Formula	Space group	System	Theory	Volume [Å³/atom]	experiment
Te2V2O9	Fdd2	(001) biaxial strain, ε = +1.5%	PET-OMat-S (machine-learned potential)	14	unstrained Te2V2O9 (Fdd2): volume = 13.21 Å³/atom (diffraction)
ordered Ga0.5Al0.5Sb	R3m	-	PET-OMAD-S+D3(BJ) (machine-learned potential)	28	-
rhombohedral Bi	R-3m	-	LDA	34	volume = 35.38 Å³/atom (diffraction)
Ga2InScO6	P-3m1	-	GGA-PBE	12	-